compound	symmetry	case	functional	atomic volume [A^3/atom]	measured
KO4I	I41/a	-	PBE	18.9	volume = 17.49 Å³/atom (diffraction)
HfNb2N3 (hafnium niobium nitride)	I4/mmm	+1% biaxial strain in the (110) plane	PBEsol	11.0	-
ordered Cd0.8Hg0.2S0.2Se0.8	R3m	-	PBEsol	27.7	-
sodium hydrogen selenate	P21/c	-	SevenNet-0+D3(BJ) (machine-learned potential)	13.0	volume = 13.01 Å³/atom (diffraction)
ordered CdIn1.5Ga0.5O4	R-3m	+0.8% biaxial strain in the (0001) plane	MACE-MPA-0 (machine-learned potential)	13.9	-
intermetallic Li2In3Sn2Pb	Pmmm	-	PBE	25.2	-
intermetallic Ni2AuIn3	Cmmm	-	PET-OMat-S (machine-learned potential)	19.3	-
PbZnSeTe	R3m	-	MACE-MPA-0 (machine-learned potential)	34.5	-